Simulation summary

## Mg2ZrTi, (110) thin film, with a thickness of about 8 Å
PBEsol results
calculated VBM–CBM gap: 0.00 eV

## BaSr3Sn2O8 in Amm2, no. 38
r2SCAN-L results
conduction-band effective mass: 0.38 m_0

## SrCaCu2P2 in P-3m1, no. 164
N12 results
DOS within ~0.2 eV of E_F: 0.116 states/eV per atom

## La2CN3Cl in Cmmm, no. 65, C(i)^0, supercell of 28 atoms
HSE06 results
calculated maximum gap around the Fermi energy: 2.089 eV
calculated gap between the highest occupied and lowest unoccupied levels: 2.089 eV

## (0 0 1) SmVO4 surface in I41/a, no. 88, thickness t = 11.3 Å
PBEsol results
mean distance to the closest neighbouring atom: 1.820 Å
film thickness (nucleus to nucleus): 10.26 Å
smallest interatomic separation: 1.682 Å

## (11-20) In4NP3 surface in P3m1, no. 156, thickness t = 4.0 Å
PBEsol+D3 results
ionization energy: 5.31 eV

## (1 1 1) Ti6CSb2 surface in Fm-3m, no. 225, thickness t = 14.3 Å
r2SCAN results
mean distance to the closest neighbouring atom: 2.286 Å
film thickness (nucleus to nucleus): 12.47 Å
smallest interatomic separation: 2.044 Å

## CsRbAuP in P21/m, no. 11, Ba(Rb), 1 out of 8
r2SCAN+rVV10 results
remark: doubtful
ΔE_sub: -0.10 eV

## (0 0 1) BaAsF surface in Cmcm, no. 63, thickness t = 10.7 Å
HSE06 results
remark: doubtful: it includes the strain energy of another functional's geometry
surface energy per unit area: 0.36 J/m^2

## La2ScPd4Sb3 in C222, no. 21, Y(La), 1 out of 6
r2SCAN results
unit-cell parameter a: 6.289 Å
lattice parameter b: 6.291 Å
unit cell dimension c: 11.40 Å
average distance from the impurity site to the 17 nearest atoms: 3.537 Å
relative variation of the volume per atom: -0.720 %

## InSbSe3, Ti substituting for In in a sheet, 1 in 4
HISS results
remark: doubtful
ionization energy: 5.91 eV

## (10-11) Ti7Ni6 surface in R-3m, no. 166, thickness t = 4.1 Å
HISS results
DOS within ~0.2 eV of E_F: 0.641 states/eV per atom

## MnFe3Co in Cm, no. 8
MACE-MPA-0 (machine-learned potential) results
volume per atom: 10.9 Å^3/atom

## Zr13Re2Te12 in Cm, far pair
LDA results
DOS within ~0.4 eV of E_F: 0.613 states/eV per atom

## Mg3Y3PtSi2 in P-62m, no. 189, Y(Mg)^0, 27-atom supercell, referenced to the pure elements
PBEsol results
E_f: 0.38 eV

## TiCo6Al5 in Cmmm, no. 65
r2SCAN results
E_form: -0.53 eV/atom

## (0 1 0) NiCu5Al4 surface in Cm, no. 8, thickness t = 4.1 Å
PBEsol results
DOS within ~0.2 eV of E_F: 0.493 states/eV per atom

## Rb2SbF5 in Cmcm, (001) surface, 16.9 Å film
SevenNet-l3i5 (machine-learned potential) results
surface energy per unit area: 0.25 J/m^2

## Zr2Cu2Ga3 in P21/m, no. 11, V(Ga)^0 (3-fold site), 28-atom supercell, referenced to the pure elements
PET-OMAD-S (machine-learned potential) results
E_f: 1.94 eV

## Ca3MgO4 in Pmmm, Au substituting for Mg, 1 in 4
SevenNet-0 (machine-learned potential) results
ΔE_sub: 4.92 eV

## Cu3Sn in P63/mmc, no. 194, Mn(Cu), 8.33% Mn doping
r2SCAN results
unit-cell parameter a: 5.523 Å
unit cell dimension c: 4.321 Å
average distance from the impurity site to the 12 nearest atoms: 2.728 Å
relative variation of the volume per atom: 1.523 %

## (0001) Lu2O3 surface in R-3c, no. 167, thickness t = 7.4 Å
HSE06 results
calculated VBM–CBM gap: 3.56 eV
expt.: bulk Lu2O3 (Ia-3): band gap 5.5 eV (optical edge)

## (1 1 0) ScPt2In surface in P4/mmm, no. 123, thickness t = 12.1 Å
HSE06 results
remark: doubtful: it includes the strain energy of another functional's geometry
surface energy per unit area: 1.00 J/m^2

## YAu2GaAl in P4/nmm, neutral Ga vacancy, 30-atom cell, from the pure elements
MACE-MPA-0 (machine-learned potential) results
E_f: 1.28 eV

## (1 0 0) Mg2Pd surface in I4/mcm, no. 140, thickness t = 12.6 Å
PBEsol results
remark: doubtful
DOS within ~0.2 eV of E_F: 0.472 states/eV per atom

## Ca2LaYGa4SiGe3 in Cm, no. 8
r2SCAN results
DOS within ~0.4 eV of E_F: 0.331 states/eV per atom
ΔE_mix vs. C2/m Ca2LaYGa4Si4 and C2/m Ca2LaYGa4Ge4: 2.342 meV per atom

## (10-10) Zr3RuZn2 surface in P-3m1, no. 164, thickness t = 15.9 Å
vdW-DF-cx results
calculated VBM–CBM gap: 0.00 eV

## Mg2ZrRh in I4/mmm
LDA results
remark: doubtful: it includes the strain energy of another functional's geometry
E_form: -0.34 eV/atom

## Sr2CdAs2 in Cmc21, no. 36, V(Cd)^0, supercell of 30 atoms
PBEsol+D3(BJ) results
calculated maximum gap around the Fermi energy: 0.665 eV
calculated gap between the highest occupied and lowest unoccupied levels: 0.000 eV

## (10-10) Sc3IrGa5 surface in P-62m, no. 189, thickness t = 22.8 Å
PET-MAD-S 1.6 (machine-learned potential) results
surface energy per unit area: 1.62 J/m^2

## (1 1 0) Mg4RhNi surface in P4/mmm, no. 123, thickness t = 11.0 Å
HSE06 results
remark: doubtful: it includes the strain energy of another functional's geometry
surface energy per unit area: 1.26 J/m^2

## CsScS2 in R3m, (11-20) surface, 13.4 Å film
HISS results
calculated minimum direct band gap: 3.362 eV